## VYB4 (P6/mmm, no. 191)
SCAN results
formation energy: -0.7 eV per atom

## Zn2Pb3Te5 (I-4m2, no. 119)
DFT (r2SCAN) results
volume: 39 Å³ per atom

## orthorhombic lanthanum yttrium oxide, ε_biax = -2.4% in the (001) plane
DFT (r2SCAN) results
remark: without LO-TO splitting
highest zone-center phonon: 630 cm⁻¹

## barium (Im-3m, no. 229), ε_biax = +1.5% in the (001) plane
DFT (r2SCAN) results
volume: 66 Å³ per atom
expt.: unstrained Ba (Im-3m): volume = 62.50 Å³/atom (5 K, diffraction)

## Cd3Se2Te (C222, no. 21)
DFT-LDA results
remark: doubtful: it includes the strain energy of another functional's geometry
formation energy: -0.5 eV per atom

## RbCsPtF6 (P312)
hybrid DFT (HSE06) results
theoretical band gap: 5.0 eV

## NaPbCl3 (Pm)
DFT (PBEsol) results
remark: without LO-TO splitting
highest zone-center phonon: 209 cm⁻¹

## Zn2Sn2As3Sb (C2)
BEEF-vdW results
formation energy: -0.1 eV per atom

## GaRu3 (Fm-3m, no. 225)
DFT (PBEsol) results
magnetic moment: 0.3 μB per atom

## Nb5TaS6 (P-31m, no. 162), ε_biax = +1% in the (0001) plane
DFT (PBEsol) results
lowest optical phonon at the zone centre (negative if imaginary): 106.4 cm⁻¹

## Sn3Pb3S2Se4 (C2), +0.5% biaxial strain in the (010) plane
DFT (r2SCAN) results
remark: doubtful: the gap is so narrow that the bands may be crossed or inverted
theoretical band gap: 0.1 eV

## PbNi5 (Cmmm, no. 65), with the lattice vectors of Ni5Ge
PBEsol+DMFT results
largest lasting moment of a d shell in the paramagnet: 0.155 μB
largest instantaneous moment of a d shell: 0.993 μB
mass enhancement of the quasiparticles: 1.657

## BiAgSr (I41md, no. 109)
DFT (PBEsol) results
density of states within about 0.2 eV of the Fermi level: 0.331 states/eV per atom

## Ga3AlPAs2Sb (P1, no. 1)
hybrid DFT (HSE06) results
mean distance from Al to its 4 nearest neighbours: 2.488 Å

## VCu3 (Pm-3m)
DFT-LDA results
formation energy: 0.3 eV per atom

## Ti2N2O (I4/mmm, no. 139)
DFT (r2SCAN) results
volume: 14 Å³ per atom